{"compound": "Sn3TiS4Se4", "space_group": "#12", "system": "(010) plane strained biaxially by +2%", "method": "DFT-PBEsol", "density of states within about 0.4 eV of the Fermi level [states/eV per atom]": 0.308, "energy relative to the unstrained cell [meV/atom]": 4.053, "mean in-plane stress, positive in tension [GPa]": 1.344}
{"compound": "Ni9PtFe2", "space_group": "#123", "method": "DFT-PBEsol", "density of states within about 0.4 eV of the Fermi level [states/eV per atom]": 1.073, "spin polarisation near the Fermi level [%]": -50.63, "largest spin moment on one atom [μB]": 2.805}
{"compound": "InNiTi", "space_group": "#38", "method": "SCAN", "density of states within about 0.4 eV of the Fermi level [states/eV per atom]": 0.720, "spin polarisation near the Fermi level [%]": 13.90, "largest spin moment on one atom [μB]": 1.010}
{"compound": "HfNb3S8", "space_group": "P2/m", "method": "DFT (r2SCAN)", "density of states within about 0.4 eV of the Fermi level [states/eV per atom]": 0.432}
{"compound": "Hf5Se7Te3", "space_group": "P3m1", "system": "+3.38% shear strain between [11-20] and [0001]", "method": "PBE+D3(BJ)", "density of states within about 0.4 eV of the Fermi level [states/eV per atom]": 0.189, "energy relative to the unstrained cell [meV/atom]": 1.416, "shear stress [GPa]": 0.530}
{"compound": "ordered Zr0.5Ti0.5Ta2Si6", "space_group": "#3", "system": "with the lattice vectors of ZrTiV4Si12", "method": "LAK", "density of states within about 0.4 eV of the Fermi level [states/eV per atom]": 0.212}
{"compound": "WZrN2", "space_group": "#174", "system": "-3% biaxial strain in (0001), no Poisson relaxation", "method": "DFT (r2SCAN)", "density of states within about 0.4 eV of the Fermi level [states/eV per atom]": 0.137, "energy relative to the unstrained cell [meV/atom]": 50.23, "mean in-plane stress, positive in tension [GPa]": -23.77}
{"compound": "Ge6Si5C", "space_group": "P3m1", "system": "at 20 GPa", "method": "DFT-PBEsol", "density of states within about 0.4 eV of the Fermi level [states/eV per atom]": 0.120}
{"compound": "Mo2WTaN2", "space_group": "#11", "system": "uniaxial [100] strain of -3%", "method": "DFT-PBEsol", "density of states within about 0.4 eV of the Fermi level [states/eV per atom]": 0.325, "uniaxial stress, positive in tension [GPa]": -12.78}
{"compound": "Li4Pd3AuPb4", "space_group": "C222", "method": "DFT (r2SCAN)", "density of states within about 0.4 eV of the Fermi level [states/eV per atom]": 0.303}
{"compound": "TaMo3S8", "space_group": "P-6m2", "system": "+1.5% biaxial strain in the (0001) plane", "method": "DFT (LDA)", "remark": "doubtful", "density of states within about 0.4 eV of the Fermi level [states/eV per atom]": 0.177}
{"compound": "NbV3O8", "space_group": "Cmmm", "system": "+2.25% shear strain between [001] and [010]", "method": "DFT-PBEsol", "density of states within about 0.4 eV of the Fermi level [states/eV per atom]": 0.445, "spin polarisation near the Fermi level [%]": 80.93, "largest spin moment on one atom [μB]": 1.022, "energy relative to the unstrained cell [meV/atom]": 2.054, "shear stress [GPa]": 2.864}
{"compound": "Sb", "space_group": "#123", "method": "DFT-PBE", "density of states within about 0.4 eV of the Fermi level [states/eV per atom]": 0.501}
{"compound": "Al2Pt9Ge", "space_group": "#164", "method": "vdW-DF2", "density of states within about 0.4 eV of the Fermi level [states/eV per atom]": 0.486}
{"compound": "Co3PdB2", "space_group": "Fmm2", "system": "no spin", "method": "DFT-PBE", "remark": "doubtful", "density of states within about 0.4 eV of the Fermi level [states/eV per atom]": 1.274}
{"compound": "luberoite (Pt5Se4)", "system": "(001) plane strained biaxially by -4.5%", "method": "DFT-PBEsol", "density of states within about 0.4 eV of the Fermi level [states/eV per atom]": 0.299, "energy relative to the unstrained cell [meV/atom]": 62.91, "mean in-plane stress, positive in tension [GPa]": -12.92}
{"compound": "C14 Os2Hf", "system": "uniaxial [11-20] strain of +1.5%", "method": "revTPSS", "density of states within about 0.4 eV of the Fermi level [states/eV per atom]": 0.884}
{"compound": "Ni11Ge2Te4", "space_group": "#99", "system": "(001) plane strained biaxially by -1%", "method": "rVV10", "density of states within about 0.4 eV of the Fermi level [states/eV per atom]": 0.711, "energy relative to the unstrained cell [meV/atom]": 0.880, "mean in-plane stress, positive in tension [GPa]": -1.018}
{"compound": "InMg", "space_group": "#221", "method": "LAK", "density of states within about 0.4 eV of the Fermi level [states/eV per atom]": 0.351}
{"compound": "Al8Fe4Th", "space_group": "#139", "system": "uniaxial [110] strain of +1.5%", "method": "DFT (r2SCAN)", "density of states within about 0.4 eV of the Fermi level [states/eV per atom]": 0.504, "spin polarisation near the Fermi level [%]": -36.51, "largest spin moment on one atom [μB]": 1.964, "measured": "unstrained Al8Fe4Th (I4/mmm): ordered moment 1 μB (powder, for Fe, 1.5 K, neutron diffraction)"}
{"compound": "TiV2NbO8", "space_group": "Cmm2", "system": "+1.5% shear strain between [001] and [100]", "method": "DFT-PBE", "density of states within about 0.4 eV of the Fermi level [states/eV per atom]": 0.376, "spin polarisation near the Fermi level [%]": 93.60, "largest spin moment on one atom [μB]": 1.409, "energy relative to the unstrained cell [meV/atom]": 0.797, "shear stress [GPa]": 1.518}
{"compound": "ordered Hf0.5Zr0.5Ta1.5Nb0.5C3", "space_group": "#8", "system": "uniaxial [001] strain of +1.5%", "method": "r2SCAN+rVV10", "density of states within about 0.4 eV of the Fermi level [states/eV per atom]": 0.288}
{"compound": "NiFe3Si", "space_group": "#198", "method": "DFT-PBEsol", "density of states within about 0.4 eV of the Fermi level [states/eV per atom]": 0.928, "spin polarisation near the Fermi level [%]": -27.49, "largest spin moment on one atom [μB]": 2.126}
{"compound": "HfSn3Se8", "space_group": "P-4m2", "method": "r2SCAN+rVV10", "remark": "doubtful: the average over energy may be far from the value at the Fermi level itself, and can even change the other way", "density of states within about 0.4 eV of the Fermi level [states/eV per atom]": 0.197}
{"compound": "Ti2CN", "space_group": "#156", "method": "DFT-PBEsol", "density of states within about 0.4 eV of the Fermi level [states/eV per atom]": 0.307}
{"compound": "Cu3Al", "space_group": "P-3m1", "method": "DFT-PBE", "density of states within about 0.4 eV of the Fermi level [states/eV per atom]": 0.310}
{"compound": "Pb3Ba", "space_group": "#221", "method": "SCAN", "density of states within about 0.4 eV of the Fermi level [states/eV per atom]": 0.437}
{"compound": "MgCo6Ge6", "space_group": "P6/mmm", "method": "DFT (LDA)", "density of states within about 0.4 eV of the Fermi level [states/eV per atom]": 0.631}
{"compound": "Ga4B2N3P3", "space_group": "#156", "system": "pressurized to 6 GPa", "method": "rev-vdW-DF2", "density of states within about 0.4 eV of the Fermi level [states/eV per atom]": 0.148}
{"compound": "Pt6FeMn", "space_group": "#139", "method": "DFT-PBEsol", "density of states within about 0.4 eV of the Fermi level [states/eV per atom]": 0.920, "largest spin moment on one atom [μB]": 3.689}
{"compound": "Nb4NiSi", "space_group": "P4/mcc", "method": "DFT-PBEsol", "density of states within about 0.4 eV of the Fermi level [states/eV per atom]": 0.857}
{"compound": "delta3-MoN", "system": "(0001) plane strained biaxially by -1.5%", "method": "DFT (r2SCAN)", "density of states within about 0.4 eV of the Fermi level [states/eV per atom]": 0.378, "energy relative to the unstrained cell [meV/atom]": 9.495, "mean in-plane stress, positive in tension [GPa]": -9.882}